First-principles data

PBEsol run on MgRuCo2C [P4/mmm], (001) in-plane biaxial strain of +1.5% finished: volume = 11.6 Å³ per atom
LAK run on CoIrPt4 [Cmmm] (remark: doubtful) finished: volume = 15.3 Å³ per atom
vdW-DF3-opt2 run on HfTiFe3As2 [R3m] finished: volume = 13.4 Å³ per atom
MACE-MPA-0 (machine-learned potential) run on LiNbO3-type ZnTiO3 finished: volume = 10.7 Å³ per atom
PBEsol run on NaCa2GaO4 [I-42m] finished: volume = 14.7 Å³ per atom
rev-vdW-DF2 run on CI4 [Cmc21] finished: volume = 38.7 Å³ per atom
MACE-MPA-0 (machine-learned potential) run on Au6InGe [Cmmm] finished: volume = 19.1 Å³ per atom
PET-OMat-S (machine-learned potential) run on SnPtS4 [P2/c] finished: volume = 22.9 Å³ per atom
WC run on ordered Mg0.5Zn0.5S0.5Se0.5 [P6_3mc] finished: volume = 22.5 Å³ per atom
r²SCAN run on FeRhNi2 [P4/mmm] finished: volume = 11.9 Å³ per atom
r²SCAN+D3(BJ) run on AuSe2Br6 [P-1], pressure: 2 GPa finished: volume = 27.8 Å³ per atom
PBEsol run on ScWN3 [C2/m] finished: volume = 12.7 Å³ per atom
PBEsol run on Nb5Pd [P4/mmm] finished: volume = 17.1 Å³ per atom
EAM (force field) run on WPd7 [I4/mmm] finished: volume = 15.2 Å³ per atom
HSE06 run on ordered Cd0.25Hg0.25Zn0.5Se [Pm] finished: volume = 26.0 Å³ per atom
LDA run on A-La2O3, (11-20) in-plane biaxial strain of -1% finished: volume = 15.7 Å³ per atom [expt.: unstrained La2O3 (Ia-3): volume 18.62 Å³/atom (diffraction)]
r²SCAN+D3(BJ) run on Pt5PdTe12 [C2/m] finished: volume = 26.0 Å³ per atom
MACE-MPA-0 (machine-learned potential) run on beta-Li3TaO4 [C2/c], pressure: 10 GPa finished: volume = 8.9 Å³ per atom [expt.: Li3TaO4 (C2/c) at ambient pressure: volume 9.43 Å³/atom (293 K, diffraction)]
r²SCAN run on MgIn3 [Pm-3m] finished: volume = 24.3 Å³ per atom
r²SCAN run on NbGeC2 [P3m1], -2% biaxial strain in the (0001) plane finished: volume = 12.8 Å³ per atom
r²SCAN run on KLiInAs [R3m] finished: volume = 28.0 Å³ per atom
revTPSS run on ordered Sn0.5Ge0.5Pb4 [Imm2] finished: volume = 39.0 Å³ per atom
PBEsol run on PtCuAl6 [P4/mmm], pressure: 12 GPa finished: volume = 13.7 Å³ per atom
PBEsol run on InCoF6 [R-3] finished: volume = 13.2 Å³ per atom
rVV10 run on C10H16N2O8Pd [P1] finished: volume = 8.5 Å³ per atom [expt.: volume 8.65 Å³/atom (200 K, diffraction)]
PET-MAD-S 1.6 (machine-learned potential) run on ordered Sr0.5Ca0.5Ti2O5 [P1] finished: volume = 13.0 Å³ per atom
PBEsol run on ordered LaPd2Ga0.5Al1.5 [P-4m2], uniaxial [001] strain of -1.2% finished: volume = 19.2 Å³ per atom
rVV10 run on C6F8O4 [P-1], pressure: 4.5 GPa finished: volume = 9.9 Å³ per atom
r²SCAN run on PbSiAs2 [I-42d] finished: volume = 25.2 Å³ per atom
PBEsol run on Pd2Pt2Si [Cmmm] finished: volume = 15.0 Å³ per atom
r²SCAN+rVV10 run on LiAgAl2Sn2Se8 [Imm2], uniaxial [001] strain of +0.5% finished: volume = 23.4 Å³ per atom
SevenNet-l3i5 (machine-learned potential) run on Zr6NiSn2 [P-62m] finished: volume = 21.7 Å³ per atom